First-principles data

Q: What does HSEsol give for a (010) slab of ScZrCoSi2 (C2/m) (7.7 Å slab)?
A: The electron work function is 4.3 eV.

Q: What does DFT-HSE06 give for a (100) slab of WAg (Cmme) (9.4 Å slab)?
A: The electron work function is 3.9 eV.

Task: estimate the DFT-PBEsol result for a (10-10) slab of Mn3Cu4Ge2 (P-62m) (6.0 Å slab).
Answer: electron work function 4.5 eV

Q: What does r2SCAN+SOC give for a (110) slab of Heusler YAu2In (9.7 Å slab)?
A: The electron work function is 3.9 eV.

Q: What does DFT-r2SCAN give for the (100) surface of Mg5Zn4 (I4/mmm) (8.7 Å film)?
A: The electron work function is 3.5 eV.

Q: What does DFT-HSE06 give for a (11-20) slab of diyttrium carbide electride (10.7 Å slab)?
A: The electron work function is 2.7 eV.
When Y2C (R-3m) is measured, the work function is 2.9 eV (polycrystal, photoelectron spectroscopy).

Q: What does DFT-r2SCAN give for a (010) slab of Mg2CuNiGe2 (Ibam) (6.2 Å slab)?
A: The electron work function is 3.6 eV.

Task: estimate the DFT-PBEsol result for the (110) surface of Ni5Ge (Cmme) (8.1 Å film).
Answer: electron work function 5.1 eV

Q: What does DFT-r2SCAN give for the (001) surface of TiCoAl (Cmcm) (10.0 Å film)?
A: The electron work function is 4.1 eV.

Task: estimate the DFT-HSE06 result for a (110) slab of Y2NiZn (Fm-3m) (7.3 Å slab).
Answer: electron work function 3.3 eV

Task: estimate the DFT-r2SCAN result for the (110) surface of Sr2InSn (Fm-3m) (8.5 Å film).
Answer: electron work function 3.3 eV

Task: estimate the MS0 result for a (11-20) slab of Zr4SnC2Sb (P-6m2) (5.1 Å slab).
Answer: electron work function 3.5 eV

Task: estimate the DFT-PBEsol result for a (10-10) slab of ZrPtSi (P6_3mc) (14.6 Å slab).
Answer: electron work function 4.8 eV

Task: estimate the DFT (LDA) result for a (100) slab of Ir2Si (Pnma) (10.5 Å slab).
Answer: electron work function 5.0 eV

Task: estimate the DFT-r2SCAN result for the (110) surface of TiRhCu (I4mm) (8.9 Å film).
Answer: electron work function 4.5 eV

Task: estimate the DFT-r2SCAN result for a (100) slab of LaPd6Te2 (I4mm) (6.2 Å slab).
Answer: electron work function 4.2 eV

Task: estimate the DFT-PBEsol result for a (10-10) slab of AuCuSn2 (P-3m1) (3.7 Å slab).
Answer: electron work function 4.4 eV

Task: estimate the DFT-PBEsol result for a (110) slab of RhAu2Zn3 (P4/mmm) (8.6 Å slab).
Answer: electron work function 4.9 eV

Task: estimate the DFT-r2SCAN result for a slab model of the (101) surface of Ta3WRu2 (~9 Å thick ({310} of the parent cubic lattice), outermost Ru replaced by Pt).
Answer: electron work function 4.6 eV

Q: What does v2-sregTM give for a (111) slab of CmPd3 (Pm-3m) (9.4 Å slab) (remark: not the ground state)?
A: The electron work function is 4.0 eV.

Task: estimate the DFT-r2SCAN result for a (110) film of ScAuAgGa (about 9 Å thick, with Cu for the outermost Ag).
Answer: electron work function 4.0 eV

Task: estimate the DFT-HSE06 result for the (110) surface of Fr2NbBr6 (Fm-3m) (7.6 Å film).
Answer: electron work function 4.4 eV

Task: estimate the TM result for a (110) slab of ordered Hf0.2Ti0.8N (I4/mmm) (6.4 Å slab).
Answer: electron work function 2.7 eV

Task: estimate the DFT-HSE06 result for a (100) slab of MoPd3 (I4/mmm) (3.8 Å slab) (remark: doubtful).
Answer: electron work function 5.0 eV

Q: What does DFT-r2SCAN give for a slab model of the (100) surface of ScGeO (film thickness ~7 Å, plane indexed on the ordered lattice, Lu replacing the outermost Sc atoms)?
A: The electron work function is 3.6 eV.

Task: estimate the DFT (LDA) result for a (11-20) slab of titanium (R-3m) (4.3 Å slab).
Answer: electron work function 3.3 eV
Experimentally, Ti (P63/mmc) has a work function of 4.2 eV (photoelectric emission).

Q: What does DFT-r2SCAN give for the (101) surface of V3B2 (P4/mbm) (6.6 Å film)?
A: The electron work function is 3.8 eV.

Q: What does DFT-PBEsol give for a (010) slab of HfCo6Ga5 (Cmmm) (18.3 Å slab)?
A: The electron work function is 5.0 eV.

Task: estimate the DFT-r2SCAN result for a (100) slab of CoPt4Ni4 (I4/mmm) (4.0 Å slab).
Answer: electron work function 4.7 eV

Task: estimate the DFT-PBEsol result for a slab model of the (001) surface of Ta2W3 (~8 Å thick ({100} of the parent cubic lattice), outermost W replaced by Mo).
Answer: electron work function 4.0 eV

Task: estimate the DFT-r2SCAN result for a (10-10) slab of Ag3Cu (R-3m) (8.1 Å slab).
Answer: electron work function 4.3 eV

Q: What does BEEF-vdW give for a (110) slab of ordered CaSnAs0.5P0.5 (P4mm) (8.9 Å slab) (remark: doubtful: the k-mesh, or the interpolation on it, may be too coarse)?
A: The electron work function is 3.8 eV.